GeSi15 (space group P3m1) by DFT (PBEsol) (remark: doubtful: the gap is so narrow that the bands may be inverted) => m_h* (harmonic average over directions) 0.248 m₀
barium titanium sulfide (space group Amm2, orthorhombic) by SevenNet-l3i5 (machine-learned potential) => ΔH_f -1.64 eV per atom
HgNa₂I₄ (space group I4̄, tetragonal), -2% biaxial strain in the (001) plane by DFT (PBEsol) => m_h* (harmonic average over directions) 0.857 m₀, energy difference ΔE with respect to the unstrained lattice 0.791 meV/atom, direction-averaged in-plane stress σ_ip (positive for tension) -0.158 GPa
NiPtCoFe (space group Pmmm, orthorhombic), +2.4% biaxial strain in the (010) plane by DFT (r2SCAN) => total magnetic moment per atom 1.49 μB/atom; vs measured: unstrained Fe0.25Co0.25Ni0.25Pt0.25 (alloy, Fm-3m): saturation moment per atom = 1.456 μB (50 K, isothermal magnetization curve)
aluminum nitride (space group Fm3̄m, cubic), at 3 GPa by DFT (r2SCAN) => atomic volume 8.1 Å^3/atom; vs measured: AlN (P63mc) at ambient pressure: volume = 10.43 Å³/atom (diffraction)
orthorhombic NiTiSi, at 6 GPa by DFT (PBE) => maximum distance from Ti to its first-shell neighbors 2.868 angstrom, (V − V_0)/V_0 -3.170 %
boron phosphate (space group I222, orthorhombic), +3% uniaxial strain along [100] by PBE+D3(BJ) => atomic volume 12.3 Å^3/atom; vs measured: unstrained BPO4 (P3121): volume = 9.48 Å³/atom (diffraction)
Mn2SiMoO7 (space group Cm) by RPBE => total magnetic moment per atom 0.91 μB/atom
Dy2Co2Pb (space group P4/mbm) by DFT (PBE) => atomic volume 20.5 Å^3/atom
Ta₆C₂N (space group P312, trigonal) by DFT (r2SCAN) => density of states N(E) averaged over approximately E_F ± 0.2 eV 0.299 states/eV per atom
Mo₂ZrN₃ (space group P6₃22, hexagonal) by DFT (LDA) => lowest zone-center optical phonon frequency (negative if imaginary) 126.9 cm-1
Mo₂S₂SeTe (space group P3m1, trigonal), +1% biaxial strain in the (0001) plane by r2SCAN+rVV10 => lowest zone-center optical phonon frequency (negative if imaginary) 25.98 cm-1
half-Heusler TaFeSb (space group F-43m), +0.5% biaxial strain in the (001) plane by WC => atomic volume 17.2 Å^3/atom
SnGeSe2, sheet, +3.2% uniaxial strain in its plane, at right angles to a shortest lattice vector by hybrid DFT (HSE06) (remark: doubtful: the k-points may have missed a band edge, or a crossing of bands) => calculated direct band gap 1.568 eV
3R-molybdenum disulphide (space group R3m, rhombohedral), -0.75% biaxial strain in the (0001) plane by DFT (LDA) => energy difference ΔE with respect to the unstrained lattice 1.810 meV/atom, direction-averaged in-plane stress σ_ip (positive for tension) -2.302 GPa
CdPbTe₂ (space group R3̄m, rhombohedral) by DFT (PBEsol) => atomic volume 30.1 Å^3/atom
Al₃GaN₄ (space group Cm, monoclinic), -0.75% biaxial strain in the (001) plane by DFT (LDA) => m_h* (harmonic average over directions) 0.689 m₀, energy difference ΔE with respect to the unstrained lattice 1.464 meV/atom, direction-averaged in-plane stress σ_ip (positive for tension) -3.056 GPa
Ti2RuNiSi2 (space group P21/m) by DFT (PBE) => atomic volume 13.9 Å^3/atom
platinum diselenide, freestanding sheet, -0.5% uniaxial strain in its plane, at right angles to a shortest lattice vector by GFN1-xTB (tight binding) (remark: without LO-TO splitting) => maximum zone-center phonon frequency (no LO-TO splitting) 219 cm-1
Zr3V2S2Se8 (space group P3m1) by vdW-DF-cx => total magnetic moment per atom 0.14 μB/atom
TiGeO4 (space group Pmn21) by DFT (PBEsol) => theoretical density 5.155 g/cc, avg. NN distance r_NN 1.904 angstrom, lattice parameter along the a axis 2.910 angstrom, unit cell dimension b 9.043 angstrom, lattice parameter c 4.517 angstrom, average of the 6 shortest interatomic distances from the Ti site 1.951 angstrom
Sn4C3Ge (space group P3m1) by rev-vdW-DF2 => ΔH_f 0.75 eV per atom
Ge₃Br₂I₄ (space group P3̄m1, trigonal), +1% biaxial strain in the (0001) plane by rev-vdW-DF2 => atomic volume 34.2 Å^3/atom
yttrium monophosphide (space group Fm3̄m, cubic), on the lattice of ErP by DFT (PBEsol) => calculated VBM–CBM gap 0.00 eV; vs measured: unstrained YP (Fm-3m): band gap = 1.0 eV